Formula, Symmetry, lab value, Theory, Rigidity modulus [GPa], Tensile modulus [GPa]
MgZrIn, "Amm2, no. 38", -, r2SCAN meta-GGA, 52, 129
SrMg4Ga2, Cmmm, -, r2SCAN meta-GGA, 29, 72
La3O3Se, C2/m, -, r2SCAN meta-GGA, 27, 72
MgCd3Te4, I-42m, -, r2SCAN+rVV10, 13, 36
KGeON, Pca21, -, r2SCAN+rVV10, 38, 99
Sr2GaSe4, P21/c, -, r2SCAN+rVV10, 19, 49
Sr3Al2O6, "R-3m, no. 166", -, r2SCAN meta-GGA, 52, 135
YCr(BO3)2, "R-3, no. 148", -, r2SCAN+rVV10, 78, 206
ZnFe2O4, "Imma, no. 74", "ZnFe2O4 (Fd-3m): shear modulus 62.5 GPa (single crystal, Hill average of ultrasonic elastic constants of Watanabe et al.)", r2SCAN+U, 71, 189
Ca2CuZn2P3, P63/mmc, -, r2SCAN+rVV10, 54, 132
HfFe3Co8Ga4, "R-3m, no. 166", -, r2SCAN meta-GGA, 94, 242
ScSe2S, "Cmcm, no. 63", -, r2SCAN+rVV10, 32, 83
Zr4C2O, C2/m, -, r2SCAN meta-GGA, 112, 276
Pr3Sn, "Pm-3m, no. 221", -, r2SCAN meta-GGA, 25, 63
SrZrP2, "R-3m, no. 166", -, r2SCAN meta-GGA, 55, 134
Ba2MgGe2O7, "P-421m, no. 113", -, r2SCAN+rVV10, 37, 97
CoNi3Si8, "Pm-3m, no. 221", -, r2SCAN meta-GGA, 86, 222
Nb2AlB6, "P6/mmm, no. 191", -, r2SCAN meta-GGA, 162, 400
layered perovskite Sr2MoO4, -, -, r2SCAN meta-GGA, 76, 193
KIrS2, "R-3m, no. 166", -, r2SCAN meta-GGA, 45, 113
NaPt4Ga2, "P42/mnm, no. 136", -, r2SCAN meta-GGA, 46, 125
ErCrF6, "P312, no. 149", -, r2SCAN+U, 31, 78
Ga3AlSb4, P-43m, -, r2SCAN+rVV10, 34, 85
NiRhGe, "Pnma, no. 62", -, r2SCAN meta-GGA, 65, 176
half-Heusler LiInGe, "F-43m, no. 216", -, r2SCAN+rVV10, 42, 100
K2SnBr6, "P21/c, no. 14", -, r2SCAN+rVV10, 6, 16
PtSbTe, "P213, no. 198", -, r2SCAN+rVV10, 46, 120
Zr5Se8, "C2/m, no. 12", -, r2SCAN meta-GGA, 37, 92
Mo2C, "P-31m, no. 162", "Mo2C (Pbcn): shear modulus 139 GPa (ultrasonic pulse-echo); Mo2C (β, hexagonal, P63/mmc): Young's modulus 540 GPa", r2SCAN meta-GGA, 154, 398
GdCoAl5, "P4/mmm, no. 123", -, r2SCAN meta-GGA, 79, 186
MgHf3Pt2, "Pmc21, no. 26", -, r2SCAN meta-GGA, 38, 105
KCdGe, "P21/c, no. 14", -, r2SCAN meta-GGA, 16, 41